First-principles data

SOGGA11 run on B20 ruthenium monosilicide, +0.5% [110] uniaxial strain finished: V/N = 13.5 Å³ per atom
r²SCAN run on Ta2NbRu6Pt3 [C2/m, no. 12], pressurized to 6 GPa finished: V/N = 14.5 Å³ per atom
r2SCAN+D3(BJ) run on ScMoB2 [Amm2, no. 38] finished: V/N = 11.2 Å³ per atom
r²SCAN run on Cs4BaSr3As2Sb2 [Fmm2] finished: V/N = 46.1 Å³ per atom
GGA-PBEsol run on Mg4IrCu3 [P4/mmm] finished: V/N = 14.9 Å³ per atom
r2SCAN+rVV10 run on LaZrNi4Ga2 [P-6m2, no. 187] finished: V/N = 16.0 Å³ per atom
HSE run on TiRhCo2 [I4/mmm, no. 139], pressurized to 4.5 GPa finished: V/N = 11.8 Å³ per atom
r²SCAN run on PbCdSSe [P3m1, no. 156] finished: V/N = 28.5 Å³ per atom
HSE run on SrLiIn4Pd2 [Immm, no. 71] finished: V/N = 22.4 Å³ per atom
HSE run on MgHfIrAl [F-43m, no. 216] finished: V/N = 16.1 Å³ per atom
PET-OMat-S (machine-learned potential) run on ordered W0.8Mo0.2C [P-6m2, no. 187] finished: V/N = 10.5 Å³ per atom
WC run on HgZn2S2Te [P3m1, no. 156] finished: V/N = 24.3 Å³ per atom
LDA+U run on BeCdSe2 [Cm, no. 8], pressurized to 1 GPa finished: V/N = 21.0 Å³ per atom
GGA-PBEsol run on MgIrZn2 [P4/mmm, no. 123] finished: V/N = 14.3 Å³ per atom
vdW-DF-cx run on InZnF3 [Pm-3m, no. 221] finished: V/N = 14.0 Å³ per atom
SOGGA run on Ba2Mg2As2O [I4/mmm, no. 139] finished: V/N = 22.9 Å³ per atom
LDA run on Hf2N2S [I4/mmm, no. 139] finished: V/N = 19.3 Å³ per atom
SevenNet-0 (machine-learned potential) run on Pb2LaTaO6 [R-3, no. 148] finished: V/N = 16.1 Å³ per atom
optPBE-vdW run on lithium niobite (LiNbO2), +3% [11-20] uniaxial strain finished: V/N = 9.9 Å³ per atom [expt.: unstrained LiNbO2 (P63/mmc): volume 9.66 Å³/atom (diffraction)]
GGA-PBEsol run on CsK2CeCl6 [R3, no. 146] finished: V/N = 36.2 Å³ per atom
r²SCAN run on Si5C [P3m1, no. 156], pressurized to 2 GPa finished: V/N = 16.5 Å³ per atom
r2SCAN+SOC run on La3ZnIn2 [P4/mmm, no. 123], (001) in-plane biaxial strain of +2.25% finished: V/N = 30.0 Å³ per atom
GGA-PBEsol run on TiTaNb2C2 [P3m1, no. 156] finished: V/N = 13.5 Å³ per atom
MACE-MPA-0 (machine-learned potential) run on Sc6CoNi3Zn2 [I4mm, no. 107], (001) in-plane biaxial strain of +1.6% finished: V/N = 17.0 Å³ per atom